Simulation summary

Crystal  Space group  System  Functional  Remark  Result  expt.
MgCdZnO3  P3m1  +2% biaxial strain in the (11-20) plane  GGA-PBEsol  -  lowest optical phonon at the zone centre (negative if imaginary) 89.10 cm⁻¹  -
Co$_5$Ni$_2$Cu  #156  -  GGA-PBEsol  -  density of states within about 0.2 eV of the Fermi level 0.941 states/eV per atom; spin polarisation near the Fermi level -65.19 %; largest spin moment on one atom 1.723 μB  -
ordered In$_{0.75}$Ga$_{0.25}$N  #215  -0.75% equibiaxial strain in (001)  GGA-PBEsol  -  energy relative to the unstrained cell 0.840 meV/atom; mean in-plane stress, positive in tension -1.190 GPa  -
TiVC2  P4/mmm  -  GGA-PBE  -  volume 9.6 Å³ per atom  -
ordered In$_{0.5}$Ga$_{0.5}$As$_{0.5}$Sb$_{0.5}$  #156  [0001]–[1$\bar{1}$00] shear strain: +4.5%  GGA-PBEsol  -  mean distance to the nearest neighbour 2.549 Å; shortest distance from Sb to its first shell of neighbours 2.634 Å; longest distance from Sb to its first shell of neighbours 2.827 Å  -
α-gallium oxide  #167  -  GGA-PBEsol  -  static permittivity 15.0  Ga2O3 (alpha, corundum, R-3c): static permittivity = 18.01 (film, along c, 300 K, infrared ellipsometry with LST relation)
ordered InTe$_{0.5}$Se$_{0.25}$S$_{0.25}$  #156  -  PET-MAD-S 1.6+D3(BJ) (machine-learned potential)  -  volume 31.4 Å³ per atom  -
Hf$_4$WC$_5$  #166  ε_[0001] = +1.6%, uniaxial  PET-MAD-S 1.6 (machine-learned potential)  -  volume 12.1 Å³ per atom  -
aluminum fluoride (AlF$_3$)  #221  -  GGA-PBEsol  -  lowest optical phonon at the zone centre (negative if imaginary) 216.6 cm⁻¹; mean electronic relative permittivity 1.915; long-wavelength refractive index (mean over directions) 1.384; birefringence (extraordinary less ordinary index) 0.000  AlF3 (R-3c): refractive index = 1.38 (at 589 nm)
TiSnSe4  -  sheet  GGA-PBEsol  -  work function 5.75 eV  -
VNi$_2$  #139  -  GGA-PBE  -  density of states within about 0.2 eV of the Fermi level 0.778 states/eV per atom; mean Fermi velocity 2.315 10⁵ m/s; elastic constant C11 228.9 GPa; elastic constant C12 237.0 GPa; elastic constant C13 141.1 GPa; elastic constant C33 352.3 GPa  -
NbSiP  #129  -  PET-OMat-S (machine-learned potential)  -  bulk modulus 173 GPa  -
CoH  Fm-3m  -  WC  -  volume 6.2 Å³ per atom  -
Fe$_5$Co$_4$Mn  #123  -  GGA-PBE  -  spin polarisation near the Fermi level -10.19 %; largest spin moment on one atom 2.786 μB  -
Cs2AuInBr6  Fm-3m  -  PET-OMat-S (machine-learned potential)  -  volume 35.0 Å³ per atom  -
TiSiC$_2$  #160  -  AM05  -  energy of formation -0.05 eV per atom  -
Ni$_4$Mg$_3$Si$_3$  #6  -  SevenNet-0 (machine-learned potential)  -  shear modulus (Hill average) 38.11 GPa; Young's modulus (Hill average) 102.2 GPa  -
Ni3GeO4  Cm  +2% uniaxial strain along [001], other dimensions held  rev-vdW-DF2  -  mean distance to the nearest neighbour 1.996 Å; shortest distance from O to its first shell of neighbours 1.966 Å; longest distance from O to its first shell of neighbours 2.341 Å  -
Ni  Im-3m  -  GGA-PBEsol  -  net moment 0.55 μB per atom  Ni (bcc, Im-3m): saturation moment per atom = 0.52 μB (film, grown on GaAs(100), thickness up to 3.5 nm)
BaCa$_2$F$_6$  #164  ordered, space group P3m1, 17% unlike pairs  HSE06@PBE  -  computed band gap 8.85 eV  -
ordered Si$_{0.5}$Sn$_{0.5}$  #166  -  vdW-DF-cx  -  energy of formation 0.23 eV per atom  -
niobium phosphide (NbP)  #109  -  CHGNet 0.3.0 (machine-learned potential)  -  shear modulus (Hill average) 36.72 GPa; Young's modulus (Hill average) 102.3 GPa; elastic constant C11 214.7 GPa; elastic constant C12 134.9 GPa; elastic constant C13 137.4 GPa; elastic constant C33 189.5 GPa  C11 = 350 GPa (tetragonal non-centrosymmetric, single crystal, 77 K, ultrasound pulse-echo), C33 = 280 GPa (tetragonal, 1.8 K, ultrasound pulse-echo with density)
RbPbI$_2$Br  #47  2 GPa  GGA-PBEsol  -  hole mass (harmonic mean over directions) 0.305 m_e  -
MnGeO$_2$  #99  -  LDA  -  net moment 0.93 μB per atom  -
ordered PbS$_{0.5}$Se$_{0.5}$  -  2D form, +2% in-plane uniaxial strain perpendicular to the shortest lattice vector  GGA-PBE  doubtful  electron affinity 3.04 eV  -
PtCu$_5$  #12  ε_[001] = -0.5%, uniaxial  WC  -  density of states within about 0.2 eV of the Fermi level 0.313 states/eV per atom; energy relative to the unstrained cell 0.186 meV/atom; uniaxial stress, positive in tension -0.905 GPa  -
LiTl$_2$InF$_6$  #225  ε_[001] = +2%, uniaxial  r²SCAN  -  computed band gap 4.51 eV  -
SnSSe  C2/m  +1% uniaxial strain along [010]  PBEsol+D3(BJ)  doubtful: it includes the strain energy of another functional's geometry  energy relative to the unstrained cell 2.555 meV/atom  -
WSSe  -  2D form  r²SCAN  doubtful  work function 5.03 eV  -
FeAu7  I4/mmm  +2% uniaxial strain along [110]  GGA-PBEsol  -  density of states within about 0.4 eV of the Fermi level 0.719 states/eV per atom; largest spin moment on one atom 3.128 μB; energy relative to the unstrained cell 0.935 meV/atom; uniaxial stress, positive in tension 0.401 GPa  -
molybdenum diphosphide (MoP$_2$)  #12  +3% equibiaxial strain in (001)  GGA-PBE  -  longest distance from P to its first shell of neighbours 2.808 Å; strain normal to the (001) plane -1.885 %  -
MoMn$_3$O$_8$  #10  +2% equibiaxial strain in (001)  SevenNet-l3i5 (machine-learned potential)  -  volume 10.8 Å³ per atom  -